{"formula": "YCoIn5", "sg": "P4/mmm", "case": "under uniaxial strain of +1.6% in the [001] direction", "xc": "DFT (r2SCAN)", "DOS near EF (about ±0.2 eV) [states/eV per atom]": 0.337, "energy relative to the unstrained structure [meV/atom]": 1.900, "axial stress under uniaxial loading (tensile positive) [GPa]": 1.657}
{"formula": "HfWMn4", "sg": "F-43m", "xc": "SevenNet-l3i5 (machine-learned potential)", "volume per atom [A^3/atom]": 13.4}
{"formula": "cadmium(II) selenide (CdSe)", "sg": "P63/mmc", "observed": "CdSe (P63mc): Poisson's ratio 0.37, longitudinal speed of sound 3.68 km/s (polycrystal, 295 K, ultrasonic pulse-echo), transverse speed of sound 1.59 km/s, Debye temperature 181 K", "xc": "DFT (r2SCAN)", "elastic stiffness c33 [GPa]": 123.6, "elastic stiffness c44 [GPa]": 6.32, "Hill-averaged Poisson ratio": 0.409, "speed of sound (longitudinal, polycrystalline) [km/s]": 3.591, "polycrystalline transverse sound velocity [km/s]": 1.407, "Debye temperature ΘD from the average sound velocity [K]": 166.4}
{"formula": "La2Zn5Al3", "sg": "P-4m2", "case": "at 4.5 GPa", "xc": "DFT (r2SCAN)", "a [Å]": 4.272, "lattice parameter c [Å]": 10.35, "ρ [g cm⁻³]": 6.030, "mean NN distance [Å]": 2.642, "shortest center-to-vertex distance in the La coordination polyhedron [Å]": 3.243, "longest La bond length in the first coordination shell [Å]": 3.406}
{"formula": "CrPt2Cd", "sg": "P4/mmm", "case": "under uniaxial strain of +2.4% in the [110] direction", "xc": "TASK", "calculated band-gap energy [eV]": 0.00}
{"formula": "Mn4Rh4CoIr3Si4", "sg": "P-43m", "xc": "SCAN+rVV10", "remark": "doubtful: it includes the strain energy of another functional's geometry", "formation energy per atom [eV/atom]": -0.69}
{"formula": "AuIn2Bi", "sg": "R3m", "case": "keeping the AgIn2Bi lattice", "xc": "DFT-PBEsol", "DOS near EF (about ±0.2 eV) [states/eV per atom]": 0.405, "⟨vF⟩ [10⁵ m/s]": 9.286}
{"formula": "ZrIrSb", "sg": "P-62m", "xc": "DFT-PBEsol", "volume per atom [A^3/atom]": 19.2}
{"formula": "Fe14AlSn", "sg": "Cmmm", "case": "+2% biaxial strain in the (010) plane", "xc": "DFT-PBEsol", "volume per atom [A^3/atom]": 11.9}
{"formula": "Si2CN4", "sg": "Aea2", "xc": "HSEsol", "calculated band-gap energy [eV]": 5.69}
{"formula": "Ta3Co7FeAl", "sg": "P3m1", "xc": "PBEsol+SOC", "net magnetization [μB per atom]": 0.38}
{"formula": "platinum monosulfide (PtS)", "sg": "P42/m", "case": "-2% isotropic strain within the (100) plane", "xc": "DFT (r2SCAN)", "energy relative to the unstrained structure [meV/atom]": 10.46, "average in-plane stress (tensile positive) [GPa]": -4.920}
{"formula": "CuPt2NiAl4", "sg": "Cmmm", "xc": "DFT (r2SCAN)", "volume per atom [A^3/atom]": 13.4}
{"formula": "ordered YTa0.5Nb1.5Ge2", "sg": "C222", "xc": "DFT (r2SCAN)", "a [Å]": 5.701, "unit-cell parameter b [Å]": 11.98, "lattice parameter c [Å]": 5.700, "ρ [g cm⁻³]": 7.913, "mean NN distance [Å]": 2.678}
{"formula": "ZrVW", "sg": "Imma", "case": "under uniaxial strain of +2.4% in the [001] direction", "xc": "PET-MAD-S 1.6 (machine-learned potential)", "energy relative to the unstrained structure [meV/atom]": 4.630, "axial stress under uniaxial loading (tensile positive) [GPa]": 3.593}
{"formula": "Ba7Y3O2", "sg": "Cmmm", "xc": "MS-B86bl", "calculated band-gap energy [eV]": 0.00}